Within PBEsol, the (10-10) MgIrGe surface (P-62m) (5.7 Å thick) is found to have a surface energy of 1.77 J/m^2.

the (010) BaV2O6 surface (C2/m) (3.7 Å thick) was studied in r2SCAN, where its valence band maximum below the vacuum level equals 7.19 eV.

Within vdW-DF-C09, LaSc3I4Br4 (Cm) is found to have an average volume per atom of 30.4 Å³/atom.

Within rMS-RPBEl, WRh5 (P-62m) is found to have a mean density of states in a window of roughly ±0.2 eV centred on E_F of 1.035 states/eV per atom.

Within HSE06, an Al atom occupying a Fe lattice site (AlFe) in BaLa2FeS5 (I4/mcm) (substitution level 1/4) is found to have a theoretical energy gap between occupied and unoccupied states of 0.069 eV, a total spin magnetic moment of the cell of 11 Bohr magnetons and a max. atomic spin moment m_s of 3.395 Bohr magnetons.

Within HSE06, a Br atom occupying a Se lattice site (BrSe) (next to 1 Cu and 3 Mn) in NaCuMnSe2 (Cm) (substitution level 1/12) is found to have a theoretical largest energy gap near the Fermi level of 0.869 eV, a theoretical energy gap between occupied and unoccupied states of 0.869 eV, a total spin magnetic moment of the cell of 1 Bohr magnetons and a max. atomic spin moment m_s of 4.425 Bohr magnetons.

Within PET-OMAD-S (machine-learned potential), a neutral Al-on-Ag antisite (AlAg) (site 2 of 3) in Ag3Al5 (P4mm) (32-atom host supercell, Al-rich regime) is found to have an E_f of -0.13 eV.

A neutral As vacancy defect (VAs) in Rh2AsBi (P2_1/c) (32-atom simulation cell, with respect to the elemental phases) was studied in HSE06 (remark: doubtful: it includes the strain energy of another functional's geometry), where its E_f equals 2.70 eV.

A neutral Hf vacancy (13-fold site) in Hf5Se4 (I4/m) (27-atom cell) was studied in HSE06, where its mean density of states in a window of roughly ±0.4 eV centred on E_F equals 0.428 states/eV per atom.

Within PBEsol, a neutral I-on-Te antisite in K2TeBr4I2 (I4/m) (36-atom cell) is found to have a total spin magnetic moment of the cell of 1.002 Bohr magnetons and a max. atomic spin moment m_s of 0.210 Bohr magnetons.

Within WC, the (110) Ta2MoPd surface (P4/mmm) (11.4 Å thick) (remark: doubtful: it includes the strain energy of another functional's geometry) is found to have a surface energy of 2.40 J/m^2.

Within HSEsol+SOC, Sc5Bi (Cmmm) is found to have a mean density of states in a window of roughly ±0.2 eV centred on E_F of 1.069 states/eV per atom.

Within HSE06, a Se atom occupying a B lattice site (SeB) in Ta3B2 (P4/mbm) (substitution level 1/12) (remark: doubtful: it includes the strain energy of another functional's geometry) is found to have a substitution energy E_sub of 2.15 eV.

A Cu atom occupying a Zn lattice site (CuZn) in ordered Cd0.5Zn0.5S0.75Se0.25 (Fmm2) (Cu doping level: 10%) was studied in HSEsol, where its theoretical largest energy gap near the Fermi level equals 1.184 eV, its theoretical energy gap between occupied and unoccupied states equals 0.785 eV, its total spin magnetic moment of the cell equals 1 Bohr magnetons and its max. atomic spin moment m_s equals 0.496 Bohr magnetons.

Within r2SCAN, CuIrS2 (P2_1/m) is found to have a theoretical bandgap energy of 1.10 eV.

ordered Ag8Si0.5Ge0.5 (C2/m) was studied in PBEsol, where its average volume per atom equals 16.5 Å³/atom.

the (110) LaAu2 surface (Imma) (9.8 Å thick) was studied in PBEsol, where its vacuum work function equals 3.49 eV.

the (101) NbSn2 surface (I4/mcm) (8.6 Å thick) was studied in HSEsol, where its theoretical bandgap energy equals 0.00 eV. Experiment gives bulk NbSn2 (Fddd) a band gap of 0 eV (a metal, no gap).

Within LDA, a H atom occupying a Ge lattice site (HGe) in zinc blende Si0.5Ge0.5 (substitution level 1/27) (remark: doubtful: it includes the strain energy of another functional's geometry) is found to have a substitution energy E_sub of 2.43 eV.

Ti3TaMo8 (Immm) was studied in r2SCAN, where its mean density of states in a window of roughly ±0.4 eV centred on E_F equals 0.736 states/eV per atom.

Within SG4, Hg2Zn4STe5 (Cm) is found to have a theoretical largest energy gap near the Fermi level of 0.221 eV and a theoretical energy gap between occupied and unoccupied states of 0.221 eV.

Within HSE06, a Sb atom occupying a Ti lattice site (SbTi) in Cs2Ag2TiS4 (P4_2/mcm) (substitution level 1/4) is found to have a theoretical energy gap between occupied and unoccupied states of 0.756 eV, a total spin magnetic moment of the cell of 1 Bohr magnetons and a max. atomic spin moment m_s of 0.157 Bohr magnetons.

2H-YCuO2 was studied in HSE06, where its a-axis length equals 3.527 Å and its lattice constant c equals 11.38 Å. In experiments on YCuO2 (P63/mmc), a = 3.522, c = 11.42 Å (powder).

Within r2SCAN, the (110) NiBiO4 surface (I4_1md) (9.5 Å thick) is found to have a surface energy of 0.85 J/m^2.

the (001) Ti8Ir2Ga surface (C2/m) (11.9 Å thick) was studied in r2SCAN, where its vacuum work function equals 3.50 eV.

Within MACE-MPA-0 (machine-learned potential), a Hf atom occupying a vanadium lattice site (Hf_V) in VW2B2 (P4/mbm) (substitution level 1/6) is found to have a substitution energy E_sub of 0.97 eV.

Within optB88-vdW, Hf3Zr3GeSi2 (P-62m) is found to have a mean density of states in a window of roughly ±0.4 eV centred on E_F of 0.694 states/eV per atom.

HfZrTiS3Se3 (R3) was studied in PET-OMat-S+D3(BJ) (machine-learned potential), where its E_f equals -1.42 eV/atom.

Within LDA, the (100) CsGaSe2 surface (C2/c) (10.5 Å thick) is found to have a valence band maximum below the vacuum level of 4.77 eV.

Sn substituting for Sb in half-Heusler MgPdSb (F-43m) (12.5% Sn) was studied in r2SCAN, where its mean density of states in a window of roughly ±0.4 eV centred on E_F equals 0.360 states/eV per atom.

A neutral Zn vacancy defect (VZn) in Zn3Ga5 (R-3m) (32-atom host supercell, Ga-rich regime) was studied in PET-MAD-S 1.6 (machine-learned potential), where its E_f equals 0.33 eV.

Au substituting for Pt (site 1 of 2) in D024 TiPt3 (P63/mmc) (1 in 24) was studied in r2SCAN+D3(BJ), where its mean density of states in a window of roughly ±0.4 eV centred on E_F equals 0.527 states/eV per atom.